Computed values

When Cd₂SnSiAs₄ (space group I-4, #82) is calculated with HSE, the calculated VBM–CBM gap is 0.9 eV.
We ran HSE on β-magnesium molybdate and found that its calculated VBM–CBM gap is 5.2 eV. Experiment gives it an optical gap of 4.97 eV (the energy at which the edge's Urbach tails converge, from 100 to 500 K, by optical absorption, on a single crystal).
We ran an optimally tuned hybrid with spin-orbit coupling on Th₃SbN₃ (space group C2/m, #12) and found that its calculated VBM–CBM gap is 1.2 eV.
We ran HSE on LiMgCdAlO4 (space group Pc) and found that its calculated VBM–CBM gap is 4.1 eV.